Task: estimate the PET-OMat-S (machine-learned potential) result for La3LuS4 in Pm-3m.
Answer: shear sound speed (polycrystalline) 2.170 km/s and ΘD (elastic) 251.2 K

Task: estimate the PBE+D3(BJ) result for cristobalite-type boron arsenate in #82 (biaxial ε∥ = +0.5%, (001) plane).
Answer: atomic volume 11.6 Å³/atom
Measurements on unstrained BAsO4 (I-4) find a volume of 11.26 Å³/atom (diffraction).

Task: estimate the vdW-DF-cx result for Hf2ZrCN2 in P3m1 (remark: doubtful: it includes the strain energy of another functional's geometry).
Answer: ΔEf -1.84 eV atom⁻¹

Q: What does PET-OMAD-S (machine-learned potential) give for ordered Cd0.5Mg0.5S0.5Se0.5 in #156?
A: The ΔEf is -0.94 eV atom⁻¹.